DFT results

HSE06@PBE run on ordered Cd0.5Mg0.5S0.5Se0.5 (space group P3m1), at 4 gigapascals finished: calculated smallest direct gap = 2.429 eV
PBEsol run on SiC3O8 (space group C2) finished: mean electron effective mass = 1.79 m_e
PBE+D3(BJ) run on Al4SnO8 (space group C2/m), biaxial ε∥ = -0.75%, (001) plane finished: calculated band gap = 3.53 eV
PBE run on LaScSi2O7 (space group C2), at 16 GPa (remark: doubtful) finished: hole mass (harmonic mean over directions) = 1.716 m_e
PET-OMAD-S (machine-learned potential) run on NbSi7C8 (space group P3m1) (remark: without LO-TO splitting) finished: highest zone-center phonon frequency = 888 cm-1
r2SCAN run on FeOF (iron(III) oxyfluoride) (space group Pmn2_1) finished: longest distance from O to its first shell of neighbours = 1.908 Å
LDA run on Nb2CN (space group P4/mmm), +4.5% uniaxial strain along [100] finished: calculated band gap = 0.00 eV
AM05 run on Mn3CuN (manganese copper nitride) (space group P-4m2) finished: net magnetic moment = 0.00 μB/atom
r2SCAN run on ordered Sn0.5Si0.5O2 (space group Pc), biaxial ε∥ = +4.5%, (001) plane finished: calculated band gap = 3.77 eV
PBEsol run on Mg2CdCaSe4 (space group Cm), biaxial ε∥ = +1%, (001) plane (remark: doubtful) finished: hole mass (harmonic mean over directions) = 0.760 m_e
HSE06@PBE run on ordered Mg0.5Zn0.5O (space group P3m1), biaxial ε∥ = -1.5%, (0001) plane finished: calculated smallest direct gap = 3.103 eV; vs experiment: Mg0.5Zn0.5O (alloy, P63mc): band gap = 4.5 eV (film)
PBE+D3(BJ) run on Ti2CS2 (space group I4/mmm), biaxial ε∥ = +1%, (001) plane finished: energy relative to the unstrained cell = 3.642 meV/atom, mean in-plane stress, positive in tension = 3.465 GPa